DFT results

- intermetallic Ta2Sn (P63/mmc), fixed Ta2Al cell: GGA-PBEsol density of states within about 0.2 eV of the Fermi level 0.738 states/eV per atom
- magnesium molybdenum arsenide Mg3MoAs4 (Pmn21): GGA-PBEsol formation energy -0.13 eV/atom
- Cu2TeI5Br (P1): PET-OMat-S+D3(BJ) (machine-learned potential) shear modulus (Hill average) 8.44 GPa, Young's modulus (Hill average) 21.97 GPa, highest zone-centre vibration of the computed cell 198.5 cm⁻¹, energy of mixing from Cu2TeBr6 and Cu2TeI6 in the R-3 structure 1.691 meV/atom, Poisson's ratio (Hill average) 0.301
- CaAgSbO4 (I-4): r²SCAN volume 19.4 Å³/atom
- strontium lanthanum selenide SrLa2Se4 (Fd-3m): GGA-PBEsol volume 34.9 Å³/atom
- ytterbium copper silicide YbCu2Si2 (I4/mmm): HSE volume 16.1 Å³/atom
- Nb3HfCN3 (I4mm): MACE-MPA-0 (machine-learned potential) (remark: without LO-TO splitting) highest zone-center phonon 610 cm-1
- orthorhombic BaTiO3, shear strain of +1.5% between the [010] and [001] directions: LDA+U mean electronic relative permittivity 5.493, long-wavelength refractive index (mean over directions) 2.344 [lab value: unstrained BaTiO3 (orthorhombic, Amm2): refractive index = 2.395 (at 589 nm, least principal value); unstrained BaTiO3 (tetragonal perovskite, P4mm): electronic permittivity = 5.3 (single crystal, ellipsometry)]
- RhNiP (F-43m), on the lattice of CuNiP: WC density of states within about 0.2 eV of the Fermi level 0.501 states/eV per atom, mean Fermi velocity 4.658 10⁵ m/s, largest spin moment on one atom 0.000 μB
- Bi2PS (R-3m): PET-MAD-S 1.6 (machine-learned potential) (remark: doubtful: it relaxed to a cell whose proportions differ from the given one's by over 8%) elastic constant C44 31.57 GPa, Poisson's ratio (Hill average) 0.371, longitudinal speed of sound in a polycrystal 3.330 km/s, transverse speed of sound in a polycrystal 1.506 km/s, elastic Debye temperature 172.6 K
- intermetallic Mg4Sc3Ag (Im-3m): SCAN density of states within about 0.4 eV of the Fermi level 0.827 states/eV per atom
- La2Fe2O3S2 (I4/mmm): r²SCAN+rVV10 density of states within about 0.2 eV of the Fermi level 0.249 states/eV per atom, spin polarisation near the Fermi level -99.19 %, largest spin moment on one atom 3.430 μB [lab value: ordered moment = 3.3 μB (anti-Sr2MnO2Mn2Sb2 type, tetragonal, for Fe, 1.8 K, neutron powder diffraction)]
- SiSH2 (Cm): rVV10 (remark: without LO-TO splitting) highest zone-center phonon 4263 cm-1
- CaMg3Sb2N6 (P1): r²SCAN density 4.253 g/cm³, mean distance to the nearest neighbour 2.024 Å, lattice constant a 5.376 Å, lattice constant b 6.065 Å, lattice constant c 6.079 Å, mean distance from the Sb site to its 4 nearest neighbours 1.997 Å
- intermetallic PdNi4Zn5 (P4/mmm): GGA-PBEsol volume 11.9 Å³/atom
- ordered Mg0.5Zn0.5Lu (P4/mmm): MACE-MPA-0 (machine-learned potential) shear modulus (Hill average) 26.17 GPa, Young's modulus (Hill average) 66.57 GPa, elastic constant C11 74.08 GPa, elastic constant C12 38.61 GPa, elastic constant C13 40.44 GPa, elastic constant C33 55.42 GPa